First-principles data

crystal & space group & system & experiment & functional & remark & result \\
\hline
Li2PdAl & F-43m & on the lattice of Li2PdIn & - & DFT-PBEsol & - & mean nearest-neighbor separation 2.732 Å; ⟨d⟩ from the Al site to its 8 NNs 2.732 Å \\
AuSiAs & R3m, #160 & +3% [112̄0] uniaxial strain & - & hybrid DFT (HSE06) & - & theoretical band gap Eg 1.24 eV \\
Sr2CaAl & P4mm & - & - & hybrid DFT (HSE06) & - & C13 14.21 GPa; C33 26.44 GPa; C44 16.67 GPa; Poisson's ratio (Hill) 0.224; polycrystalline longitudinal sound velocity 3.848 km/s; shear sound speed (polycrystalline) 2.294 km/s \\
Ag₂Ti & P4/nmm, #129 & - & - & EAM (force field) & - & polycrystalline shear modulus in the Voigt-Reuss-Hill approximation 29.40 GPa; E_VRH 80.14 GPa; C11 149.2 GPa; C12 53.95 GPa; C13 88.28 GPa; C33 118.6 GPa \\
CoIrNb & P6₃/mmc, #194 & at 12 gigapascals & - & DFT-PBEsol & - & density of states within about 0.2 eV of the Fermi energy 0.733 states/eV per atom \\
calcium scandate (CaSc₂O₄) & P2₁/m, #11 & - & - & DFT (r2SCAN) & - & static dielectric constant 16.9 \\
GaNaS₂ & P3̄m1, #164 & - & - & PET-OMat-S (machine-learned potential) & without LO-TO splitting & highest Γ-point phonon frequency 303 cm-1 \\
beta-GaSe & P63/mmc & - & GaSe (P-6m2): thermal conductivity 2 W/(m K) (single crystal, along c, 300 K, read from curves of Guseinov & Rasulov 1966), thermal conductivity 16.2 W/(m K) (single crystal, in the basal plane, 300 K, read from curves of Guseinov & Rasulov 1966) & rVV10 & - & minimum optical phonon frequency ω_min at the Γ point (imaginary modes negative) 20.89 cm-1; average κL at 300 K 11.54 W/mK; in-plane (⊥ c) lattice thermal conductivity at 300 K 16.45 W/mK; orientation-averaged phonon thermal conductivity at 300 K for isotopically pure material 11.98 W/mK \\
BaSrMg2 & P4/mmm & - & - & PET-OMAD-S (machine-learned potential) & - & polycrystalline shear modulus in the Voigt-Reuss-Hill approximation 10.44 GPa; E_VRH 26.25 GPa; highest zone-center phonon frequency of the computed cell 167.0 cm-1; alloy formation enthalpy from the Pmma parent compounds BaMg and SrMg 6.576 meV per atom; Poisson's ratio (Hill) 0.257; polycrystalline longitudinal sound velocity 3.229 km/s \\
PrGaSe2 & Pm & - & - & HISS & - & highest spin moment of any atom 1.995 Bohr magnetons \\
NaK₃N₄Br₂ & Cm, #8 & keeping the K₃NaN₄Cl₂ lattice & - & DFT (r2SCAN) & - & density of states within about 0.2 eV of the Fermi energy 0.490 states/eV per atom \\
AgPd₃Hf₂ & P4mm, #99 & -0.5% [001] uniaxial strain & - & hybrid DFT (HSE06) & - & theoretical band gap Eg 0.00 eV \\
AgYCaS₃ & C2/m, #12 & - & - & SevenNet-l3i5 (machine-learned potential) & - & bulk modulus K 62 GPa \\
SrBeSbH & P3m1 & on the lattice of CaBeSbH & - & TASK & - & theoretical Eg^dir 2.842 eV \\
GaNiO₃ & P6₃/mmc, #194 & -0.5% (112̄0) biaxial strain & - & DFT-PBEsol & - & εzz (z normal to the (112̄0) plane) 0.572 % \\
WLu₃Y₃O₁₂ & R3, #146 & - & - & DFT (r2SCAN) & - & crystal density 7.770 g/cm³; mean nearest-neighbor separation 2.078 Å; lattice parameter a 9.680 Å; c 9.222 Å; average distance from Y to its 7 nearest neighbors 2.340 Å; average distance from Lu to its 7 nearest neighbors 2.311 Å \\